When ordered Hf0.5Ti0.5B in Pmc21, no. 26 (biaxial ε∥ = -3%, (001) plane) is calculated with PBE, the density of states within about 0.2 eV of the Fermi energy is 0.483 states/eV per atom, the E_strain is 31.76 meV atom⁻¹ and the mean in-plane stress (negative in compression) is -15.10 GPa.
We ran MACE-MPA-0 (machine-learned potential) on Hf2AuAl3 in R-3m, no. 166 (biaxial ε∥ = +2.4%, (11-20) plane) and found that its E_strain is 17.79 meV atom⁻¹ and its mean in-plane stress (negative in compression) is 6.463 GPa.
Experimentally, CaSi (Cmcm) at ambient pressure has a volume of 24.22 Å³/atom (diffraction). When CrB-type calcium monosilicide (at 2 GPa) is calculated with PBEsol, the mean atomic volume is 22 A^3/atom.
We ran GFN1-xTB (tight binding) on Cu7Al in P2/m, no. 10 (remark: doubtful: it relaxed to a cell whose proportions differ from the given one's by over 8%) and found that its mean atomic volume is 15 A^3/atom.
We ran PBEsol on ordered Sc0.5In0.5N in R-3m, no. 166 and found that its directionally averaged hole effective mass (harmonic mean) is 0.403 m₀, its Hill-averaged shear modulus GH is 109.9 GPa, its Young's modulus E in the Hill approximation is 277.9 GPa, its second-order elastic constant C11 is 384.0 GPa and its second-order elastic constant C12 is 114.4 GPa.
When TaTiN2 in P-6 is calculated with PBEsol, the lattice parameter along the a axis is 5.112 Å, the c-axis lattice parameter is 5.674 Å, the density ρ is 9.964 g/cc, the average nearest-neighbour interatomic distance is 2.053 Å, the shortest Ti nearest-neighbour distance is 2.106 Å and the longest Ti bond length in the first coordination shell is 2.119 Å.
We ran vdW-DF-cx on Ta3VO10 in Pm, no. 6 (biaxial ε∥ = +3.6%, (001) plane) (remark: doubtful) and found that its average electron effective mass is 3.34 m₀.
We ran PBEsol on ordered Sn0.25Si0.75C in P-43m, no. 215 (biaxial ε∥ = -0.5%, (111) plane) and found that its calculated VBM–CBM gap is 1.7 eV.
We ran WC on B2S2Te in I41md, no. 109 (remark: doubtful) and found that its directionally averaged hole effective mass (harmonic mean) is 0.930 m₀.
We ran PBE on AgAuS in Cmcm, no. 63 (remark: doubtful: it relaxed to a cell whose proportions differ from the given one's by over 8%) and found that its average electron effective mass is 0.18 m₀.
When KLiMnO2 in C2/m is calculated with PBE+U, the ΔHf is -1.9 eV/atom.
We ran PBE+U on Ca2VGe2O8 in P4bm, no. 100 and found that its lattice parameter along the a axis is 8.573 Å and its c-axis lattice parameter is 5.185 Å.
When WMoN2 in P-3m1 (-1% biaxial strain in the (11-20) plane) is calculated with SevenNet-0 (machine-learned potential), the mean atomic volume is 10 A^3/atom.
We ran PBE on GaAlNAs in P3m1, no. 156 and found that its density of states within about 0.2 eV of the Fermi energy is 0.133 states/eV per atom.
When BaAl2ZrO6 in I-42m, no. 121 is calculated with PBE, the average electron effective mass is 2.10 m₀.
When a sheet of WMoO6 (-2.4% uniaxial strain along a shortest lattice vector) is calculated with PBE (remark: doubtful), the CBM depth below vacuum is 6.8 eV.
Measurements on TlBiS2 (R-3m) at ambient pressure find a band gap of 0.4 eV. We ran PBE on thallium bismuth disulfide in R-3m, no. 166 (at 2 GPa) and found that its calculated lowest direct band-gap energy E_dir is 0.333 eV.
When cubic caesium tin bromide in Pm-3m, no. 221 is calculated with CHGNet 0.3.0 (machine-learned potential), the bulk elastic modulus is 18 GPa.
When MnCo6Pt in P4/mmm, no. 123 (biaxial ε∥ = +0.75%, (100) plane) is calculated with PBE+rVV10L, the magnetic moment per atom is 1.3 μB/atom.
We ran PET-OMAD-S (machine-learned potential) on Sb3As in R-3m (+1.5% biaxial strain in the (0001) plane) (remark: without LO-TO splitting) and found that its top zone-centre optical mode is 157 1/cm.
We ran PBE on CdZnSSe in Pmm2, no. 25 and found that its ΔHf is -0.7 eV/atom.
We ran SevenNet-l3i5 (machine-learned potential) on ordered In0.25Ga0.75N in P-4m2, no. 115 (biaxial ε∥ = +2.4%, (001) plane) (remark: without LO-TO splitting) and found that its top zone-centre optical mode is 611 1/cm.
We ran HSE06@PBE on Mg2SnSiO6 in R3, no. 146 (+1.5% uniaxial strain parallel to [0001]) and found that its calculated VBM–CBM gap is 5.3 eV.
When TiGe in F-43m is calculated with RPBE (remark: doubtful: the cell is unstable against strain in DFT), the second-order elastic constant C44 is -4.89 GPa.